First-principles data

rock-salt VH
functional: r2SCAN
lattice constant a: 3.927 Å
ρ: 5.698 g/cc
average nearest-neighbour interatomic distance: 1.963 Å
experimental value: VH (phase not stated): density 5.4 g/cm³

Pb2NbTiO6 (space group P4/mmm)
functional: PBE
lattice constant a: 4.030 Å
c: 8.057 Å
ρ: 8.262 g/cc
average nearest-neighbour interatomic distance: 2.157 Å
shortest O nearest-neighbour distance: 2.002 Å
largest O–ligand distance in the first coordination shell: 2.027 Å

CsGaRe2O6 (space group P4/mmm), under biaxial strain of -3% in the (001) plane
functional: PBEsol
lattice constant a: 5.750 Å
c: 3.836 Å
ρ: 8.784 g/cc
average nearest-neighbour interatomic distance: 1.984 Å
shortest Ga nearest-neighbour distance: 1.859 Å
largest Ga–ligand distance in the first coordination shell: 1.859 Å

C40 TaGe2, ε_[0001] = +1%, uniaxial
functional: r2SCAN
lattice constant a: 4.963 Å
c: 6.810 Å
ρ: 11.19 g/cc
average nearest-neighbour interatomic distance: 2.678 Å
shortest Ge nearest-neighbour distance: 2.671 Å
largest Ge–ligand distance in the first coordination shell: 2.891 Å
experimental value: unstrained TaGe2 (CrSi2 type, P6222): a = 4.958, c = 6.751 Å, density 11.392 g/cm³ (X-ray density)

ordered Ge0.25Si0.75 (space group C2/m), under 2 GPa
functional: r2SCAN
lattice constant a: 12.79 Å
unit-cell parameter b: 3.859 Å
c: 6.674 Å
ρ: 3.213 g/cc
average nearest-neighbour interatomic distance: 2.345 Å

Fe3Se4 (space group C2/m), under biaxial strain of -0.8% in the (010) plane
functional: PBEsol
lattice constant a: 11.79 Å
unit-cell parameter b: 3.446 Å
c: 5.895 Å
ρ: 7.506 g/cc
average nearest-neighbour interatomic distance: 2.349 Å
shortest Se nearest-neighbour distance: 2.323 Å
experimental value: Fe3Se4 (C2/m): b = 3.53 Å (diffraction, on the paper's own axes); unstrained Fe3Se4 (monoclinic, pseudo NiAs type, C2/m): density 6.52 g/cm³ (powder, 293 K, X-ray density from cell, neutron diffraction)

double perovskite Ba2CaTeO6, under 6 GPa
functional: PBEsol
lattice constant a: 8.268 Å
ρ: 6.325 g/cc
average nearest-neighbour interatomic distance: 2.152 Å
shortest Ca nearest-neighbour distance: 2.212 Å
largest Ca–ligand distance in the first coordination shell: 2.212 Å
volumetric change: -4.515 %
experimental value: Ba2CaTeO6 (cubic double perovskite (elpasolite type), Fm-3m) at ambient pressure: a = 8.354 Å (single crystal, 293 K, single-crystal X-ray diffraction); Ba2CaTeO6 (perovskite-type, Fm-3m) at ambient pressure: density 6.04 g/cm³ (X-ray density)

LiPbAlBi2 (space group Pmmm)
functional: LDA
lattice constant a: 3.432 Å
unit-cell parameter b: 4.673 Å
c: 9.280 Å
ρ: 7.352 g/cc
average nearest-neighbour interatomic distance: 2.877 Å
shortest Pb nearest-neighbour distance: 2.899 Å

BaCaTi2O6 (space group P4/mmm), at 3 GPa
functional: PBE
lattice constant a: 5.577 Å
c: 3.927 Å
ρ: 5.018 g/cc
average nearest-neighbour interatomic distance: 2.128 Å
average nearest-neighbor distance at the 6-coordinate Ti site: 1.970 Å

HfMoS5 (space group I4mm), under 2 GPa
functional: PBE
lattice constant a: 6.464 Å
c: 11.26 Å
ρ: 3.068 g/cc
average nearest-neighbour interatomic distance: 2.269 Å
shortest S nearest-neighbour distance: 2.192 Å
largest S–ligand distance in the first coordination shell: 2.411 Å

ordered Mg0.5Hg0.5Se0.5Te0.5 (space group R3m), ε_[1-100] = -1.5%, uniaxial
functional: PBEsol
lattice constant a: 4.395 Å
c: 21.52 Å
ρ: 5.904 g/cc
average nearest-neighbour interatomic distance: 2.669 Å
shortest Mg nearest-neighbour distance: 2.617 Å
largest Mg–ligand distance in the first coordination shell: 2.812 Å

VPd3Ni2SiGe2 (space group Pm)
functional: PBEsol
lattice constant a: 6.144 Å
unit-cell parameter b: 3.572 Å
c: 6.281 Å
ρ: 9.010 g/cc
average nearest-neighbour interatomic distance: 2.392 Å
conventional-cell β: 117.9 °

KMgYN2 (space group P-4m2), under 4 GPa
functional: PBEsol
lattice constant a: 4.038 Å
c: 5.957 Å
ρ: 3.083 g/cc
average nearest-neighbour interatomic distance: 2.347 Å
shortest Mg nearest-neighbour distance: 2.209 Å
largest Mg–ligand distance in the first coordination shell: 2.209 Å

Ca2BiTaO6 (space group P4/mmm), at 12 GPa
functional: PBEsol
lattice constant a: 4.088 Å
c: 8.151 Å
ρ: 6.900 g/cc
average nearest-neighbour interatomic distance: 2.159 Å
average nearest-neighbor distance at the 6-coordinate Bi site: 2.090 Å

CoNi3Si8 (space group Cmmm), ε_[001] = +3%, uniaxial
functional: PBE
lattice constant a: 7.665 Å
unit-cell parameter b: 10.58 Å
c: 3.947 Å
ρ: 4.769 g/cc
average nearest-neighbour interatomic distance: 2.327 Å
shortest Si nearest-neighbour distance: 2.307 Å

BaFe2S3 (space group Cmcm), ε_[100] = +1.5%, uniaxial
functional: PBE
remark: doubtful
lattice constant a: 8.886 Å
unit-cell parameter b: 10.65 Å
c: 5.170 Å
ρ: 4.687 g/cc
average nearest-neighbour interatomic distance: 2.356 Å
shortest Fe nearest-neighbour distance: 2.171 Å
experimental value: BaFe2S3 (Cmcm): a = 8.776, b = 11.225, c = 5.283 Å (295 K, powder X-ray diffraction, on the paper's own axes)

ordered GaSe0.25S0.75, freestanding sheet, in-plane uniaxial ε = -1.6%, ⊥ shortest lattice translation
functional: r2SCAN
lattice constant a: 3.661 Å
unit-cell parameter b: 6.204 Å
average nearest-neighbour interatomic distance: 2.341 Å
thickness excluding van der Waals radii: 4.728 Å
shortest S nearest-neighbour distance: 2.314 Å
largest S–ligand distance in the first coordination shell: 2.348 Å

BaGd2FeSe5 (space group I4/mcm)
functional: PBE+U
lattice constant a: 8.091 Å
c: 14.11 Å

AuCuAl4 (space group Cccm), ε_[100] = -1.2%, uniaxial
functional: PBEsol
lattice constant a: 4.974 Å
unit-cell parameter b: 8.777 Å
c: 8.652 Å
ρ: 6.479 g/cc
average nearest-neighbour interatomic distance: 2.579 Å
shortest Cu nearest-neighbour distance: 2.487 Å

ordered Ge0.5Si0.5O2 (space group Fmmm)
functional: PBE
lattice constant a: 5.430 Å
unit-cell parameter b: 12.92 Å
c: 13.50 Å
ρ: 2.309 g/cc
average nearest-neighbour interatomic distance: 1.656 Å

Fe2CoPd (space group P4/mmm), -3% biaxial strain in the (001) plane
functional: PBE
lattice constant a: 2.665 Å
c: 7.015 Å
ρ: 9.236 g/cc
average nearest-neighbour interatomic distance: 2.509 Å
shortest Co nearest-neighbour distance: 2.457 Å
largest Co–ligand distance in the first coordination shell: 2.665 Å

Hf3V2S2Se8 (space group P3m1)
functional: PBE+D3(BJ)
lattice constant a: 3.567 Å
c: 29.34 Å
ρ: 6.849 g/cc
average nearest-neighbour interatomic distance: 2.563 Å
shortest V nearest-neighbour distance: 2.401 Å
largest V–ligand distance in the first coordination shell: 2.555 Å

MgZn5S4Te2 (space group P3m1), under biaxial strain of +1.5% in the (0001) plane
functional: PBEsol
lattice constant a: 4.029 Å
c: 19.69 Å
ρ: 4.407 g/cc
average nearest-neighbour interatomic distance: 2.403 Å
shortest Te nearest-neighbour distance: 2.565 Å
largest Te–ligand distance in the first coordination shell: 2.774 Å

Cd3Sn5O8 (space group Fmm2)
functional: rev-vdW-DF2
lattice constant a: 11.06 Å
unit-cell parameter b: 11.10 Å
c: 9.203 Å
ρ: 6.223 g/cc
average nearest-neighbour interatomic distance: 2.193 Å